DFT results

According to HSE06 hybrid DFT, Si_O in rutile-type ruthenium dioxide (1 in 16) has a near-Fermi-level density of states (DOS, window half-width ≈ 0.4 eV) of 0.365 states/eV per atom.

According to HISS, neutral Sn_Pb (site 1 of 2) in Pb3Sn3S4Se2 in P-1 (36-atom cell) (remark: doubtful: the cells may differ in a second way, such as a distortion that only some of them made, so their differences needn't come from the stated change) has a computed width of the largest electronic gap close to EF of 0.468 eV and a computed energy gap between occupied and unoccupied states of 0.468 eV.

At the r2SCAN meta-GGA level, Co3NiCu2 in Pm shows a near-Fermi-level density of states (DOS, window half-width ≈ 0.4 eV) of 0.817 states/eV per atom, a spin polarization P close to the Fermi level of -66.51 %, a Hill shear modulus of 70.10 GPa, a VRH Young's modulus of 186.6 GPa, a maximum site-projected spin moment of 1.998 μB and a Hill-averaged Poisson ratio of 0.331.

According to r2SCAN meta-GGA, the (11-20) surface of RaGaAs in P3m1 (8.7 Å film) has a surface energy γ of 0.4 J/m².

In experiments on WN (P-6m2), the volume is 10.23 Å³/atom (diffraction). At the PET-MAD-S 1.6 (machine-learned potential) level, δ-WN in P-6m2 shows a volume of 10 Å³ per atom.

At the Stillinger-Weber (force field) level, ZnCd4S2Te3 in Cm shows a volume of 29 Å³ per atom.

According to DFT-LDA, a two-dimensional structure of MgCd2Cl6 in C2/m (2 layers) has a hole eff. mass (directional harmonic avg.) of 2.735 m₀.

According to HSE06 hybrid DFT, the RhAg2F8 (001) surface in C2/m (8.7 Å film) (remark: doubtful) has a computed bandgap of 0.9 eV.

At the WC level, Sb_Sn in La2Pt3Sn in P6_3/mmc (1 in 6) (remark: doubtful: it includes the strain energy of another functional's geometry) shows an energy of substitution of -0.5 eV.

According to TM, the FeCoNi3 (110) surface in I4mm (6.9 Å film) has a net magnetization of 1.3 Bohr magnetons per atom.

According to r2SCAN meta-GGA, a (001) film of CrP4 (about 11 Å thick, with Sb for the outermost P) has a WF of 4.5 eV.

According to TM, the AlB2-type chromium diboride (10-11) surface in P6/mmm (7.7 Å film) (remark: doubtful: it includes the strain energy of another functional's geometry) has a surface energy γ of 2.0 J/m².

According to r2SCAN meta-GGA, B substituting for C (4-fold site) in Ca3C3Cl2 in Cmcm (16.7% B) has a computed width of the largest electronic gap close to EF of 1.436 eV and a computed energy gap between occupied and unoccupied states of 0.000 eV.

According to MGGAC, Re_Ta (14-fold site) in Ta2Se in P4/nmm (1 in 16) has a near-Fermi-level density of states (DOS, window half-width ≈ 0.4 eV) of 0.573 states/eV per atom.

At the HSE06 hybrid DFT level, the Na3Tl2Br5 (100) surface in C2/m (6.3 Å film) shows a conduction band minimum below the vacuum level of 2.6 eV.

At the SevenNet-l3i5+D3(BJ) (machine-learned potential) level, a neutral Cd vacancy (next to 3 S and 1 Se) in Cd5S2Se2Te in P1 (30-atom cell, from the pure elements) shows a defect formation energy of 2.7 eV.

According to HISS, a neutral Y-on-Cu antisite in Mg11YCu in C2/m (52-atom cell) has a near-Fermi-level density of states (DOS, window half-width ≈ 0.4 eV) of 0.382 states/eV per atom.

According to DFT (PBEsol), Zr_Hf in HfTa5C6 in P-3m1 (1 in 4) has a near-Fermi-level density of states (DOS, window half-width ≈ 0.4 eV) of 0.298 states/eV per atom.

At the r2SCAN meta-GGA level, the In5NAs3Sb (11-20) surface in R3m (4.2 Å film) shows a conduction band minimum below the vacuum level of 3.7 eV.

According to r2SCAN+D4, a neutral S vacancy (site 2 of 2) in KNaLi2S2 in P4mm (24-atom cell) has a computed width of the largest electronic gap close to EF of 2.136 eV and a computed energy gap between occupied and unoccupied states of 0.814 eV.

At the r2SCAN meta-GGA level, AgF3 (silver trifluoride) in Pnma shows a near-Fermi-level density of states (DOS, window half-width ≈ 0.4 eV) of 0.273 states/eV per atom.

At the rev-vdW-DF2 level, LaOs2Ga2C in P4/mmm shows a near-Fermi-level density of states (DOS, window half-width ≈ 0.4 eV) of 0.469 states/eV per atom.

According to r2SCAN meta-GGA, a neutral Rh-on-P antisite (9-fold site) in TaRhP in P31m (27-atom cell) (remark: doubtful: the average over energy may be far from the value at the Fermi level itself, and can even change the other way) has a near-Fermi-level density of states (DOS, window half-width ≈ 0.4 eV) of 0.441 states/eV per atom.

According to DFT (PBEsol), ZrIn2Al in I4/mmm has a near-Fermi-level density of states (DOS, window half-width ≈ 0.2 eV) of 0.344 states/eV per atom, a ⟨vF⟩ of 6.291 10⁵ m/s, a Hill shear modulus of 65.33 GPa, a VRH Young's modulus of 159.4 GPa, a stiffness matrix element C11 of 163.2 GPa and a stiffness matrix element C12 of 82.66 GPa.